| Crystal | Symmetry | Case | Method | Remark | Result | experimental value |
|---|---|---|---|---|---|---|
| L11 PdAg | R-3m | - | Meep, on r2SCAN | - | wire-grid polarization extinction ratio (PER) at 365 nm 21.8 dB; WGP transmittance T at λ = 365 nm 65 % | - |
| Ca₄Se₃S | R3m | (112̄0) facet | r2SCAN+rVV10 | - | ionization energy 5.3 eV | - |
| VAl₂O₅ | Cmcm | - | Boltzmann equation in r2SCAN+U | - | r2SCAN+U BTE mode-averaged phonon linewidth normalized by frequency at 300 K 8.41 % | - |
| Ag₃AsSe₄ | P2₁ | NSP calculation | r2SCAN+rVV10 | - | cell volume per atom 24 Å³ per atom | - |
| Co₃NiAgO₈ | C2/m | - | r2SCAN+U | - | formation energy from the elements -0.8 eV/atom | - |
| V₃K₃O₈ | P3̄m1 | - | DFT-HSE06 | - | theoretical minimum direct energy gap 2.75 eV | - |
| Zr₂LuN₃ | Immm | (103) facet | DFT-r2SCAN | - | surface energy γ 1.5 J/m^2 | - |
| Mn₄Dy₃SrSi₄ | P4mm | - | DFT-r2SCAN | 4f moments left out | net magnetic moment μ 0.0 Bohr magnetons per atom | - |
| stannite CuZn2GaSe4 | I-42m | - | DFT-HSE06 | - | theoretical minimum direct energy gap 1.86 eV | - |
| GaRhLi₂ | F4̄3m | compare: elements | DFT (LDA) | - | LDA equilibrium volume 12.43 Å³ per atom; E_f (LDA) -0.503 eV/atom | volume 13.72 Å³/atom (diffraction) |
| chalcopyrite AlCuSe₂ | I4̄2d | - | DFT-r2SCAN | - | crystal density 4.78 g cm⁻³; E_hull (compound itself excluded from the hull) -38 meV/atom; cohesive energy 3.90 eV/atom | density 4.7 g/cm³ (chalcopyrite) |
| SnMgRb₂Te₄ | I4̄2m | - | DFT-HSE06 | - | theoretical bandgap 1.8 eV | - |